Formula & Space group & System & measured & Theory & Result \\
\hline
VW$_{2}$ & #139 & lattice parameters set to VMn$_{2}$ values & - & LDA & mean density of states in a window of roughly ±0.2 eV centred on E$_{F}$ 0.416 states/eV per atom; mean Fermi speed 9.676 10⁵ m/s \\
Al$_{4}$CO$_{4}$ & #36 & - & volume = 12.46 Å³/atom (diffraction) & SevenNet-l3i5 (machine-learned potential) & volume per atom 13 Å3/atom \\